DFT results

compound  space group  case  method  remark  result  expt.
PdO2F2  P-1  -  rVV10  -  volume 13 Å3/atom  -
C$_2$GeSi$_9$  Pmm2  -  LDA  -  DOS near E$_F$ (about ±0.4 eV) 0.069 states/eV per atom  -
alpha-PbO2-type GeO$_2$  -  +1.5% biaxial strain in the (001) plane, other dimensions held  HSEsol  -  theoretical direct band gap 3.506 eV  unstrained GeO2 (rutile, P42/mnm): band gap 4.68 eV
Ba$_2$P  Fm$\bar{3}$m  -  r2SCAN-L  -  volume 37 Å3/atom  -
CaCdF$_4$  I4$_1$/amd  -  WC  doubtful  directionally averaged hole effective mass (harmonic mean) 2.946 mₑ  -
MoSiTa$_2$  Ama2  -  HSE06  -  volume 16 Å3/atom  -
Al$_3$As$_3$GaSb  R3m  -1.2% uniaxial strain along [1-100]  PET-OMAD-S (machine-learned potential)  -  strain energy per atom 0.929 meV/atom; uniaxial stress (tension positive) -1.034 GPa  -
CuGaS$_2$  P$\bar{4}$m2  on the lattice of CuGaSe2  r2SCAN  -  theoretical direct band gap 0.186 eV  unstrained CuGaS2 (chalcopyrite, I-42d): band gap 2.4 eV
Al3As2Sb  I-4m2  at 4 GPa  PET-OMAD-S (machine-learned potential)  -  average lattice thermal conductivity at room temperature 25.98 W m-1 K-1; κ$_L$ perpendicular to c at room temperature 29.22 W m-1 K-1; direction-averaged lattice contribution to the thermal conductivity at room temperature with every element isotopically pure 26.27 W m-1 K-1  -
Ag$_4$Au$_2$In  Cm  -  PBEsol  -  isotropic aggregate V$_P$ 3.556 km/s; isotropic aggregate V$_S$ 1.502 km/s; Debye temperature Θ$_D$ from the average sound velocity 195.3 K  -
Ba$_2$LaO$_6$Ru  R$\bar{3}$  -1.5% biaxial strain in the (0001) plane  r2SCAN  not the ground state  lowest ω$_{opt}$(Γ) (< 0 if imaginary) -50.43 cm-1  -
NbO$_4$Ti  I$\bar{4}$m2  +2% uniaxial strain along [001]  AM05  -  magnetization M 0.1 μB/atom  -
HgSc2Se2Te2  C2  at the lattice parameters of HgGa2Se2Te2  PBEsol  -  lowest ω$_{opt}$(Γ) (< 0 if imaginary) 20.18 cm-1  -
CuPd$_2$  I4/mmm  -  EAM (force field)  -  volume 14 Å3/atom  -
AgCl$_6$Cs$_2$Ir  Fm$\bar{3}$m  -  LDA  -  ΔH$_f$ -1.3 eV/atom  -
Cd$_3$Mg$_2$Te$_5$  R$\bar{3}$m  -  TASK  -  theoretical energy band gap 0.3 eV  Cd0.6Mg0.4Te (alloy, F-43m): band gap 2.35 eV (film, 5 K)